crystal; symmetry; system; functional; mean atomic volume [Å³ per atom]; measured
ThCr2Si2-type BaRh2As2; I4/mmm; -; DFT-LDA; 20; -
Ru5Ni3Ag2; Cmmm; -; GGA-PBE; 14; -
ScCrC2; P63/mmc, no. 194; -; GGA-PBEsol; 10; -
Mg4Zn3O7; Cm, no. 8; under uniaxial strain of +3% in the [001] direction; GGA-PBEsol; 10; -
GeSi9; Cm, no. 8; -; GGA-PBEsol; 20; -
NiFe; Pm-3m, no. 221; -; MACE-MPA-0 (machine-learned potential); 12; NiFe (P4/mmm): volume = 11.49 Å³/atom (diffraction)
Cd2STe; P3m1; -1% uniaxial strain along [11-20]; PBE+D3; 30; -
TaNb2WRu2; P4mm, no. 99; (110) plane strained biaxially by +1.5%; DFT-LDA; 16; -
W4SSe7; Pm, no. 6; -; GFN1-xTB (tight binding); 19; -
YLuO3; P3m1, no. 156; (0001) plane strained biaxially by -2%; GGA-PBE; 13; -
GeCr2SiTe6; R3, no. 146; -; rVV10; 29; -
Sc2TiNbAg4; Pmm2; -; GGA-PBEsol; 18; -
TiMo; R-3m, no. 166; -; GGA-PBE; 16; -
hafnium carbide (HfC); P63/mmc, no. 194; -; DFT-LDA; 14; -
MgLa2WO6; R-3, no. 148; (11-20) plane strained biaxially by +1.2%; PET-OMat-S (machine-learned potential); 13; -
TiTaRu2; P4/mmm, no. 123; under uniaxial strain of +1% in the [001] direction; GGA-PBE; 15; -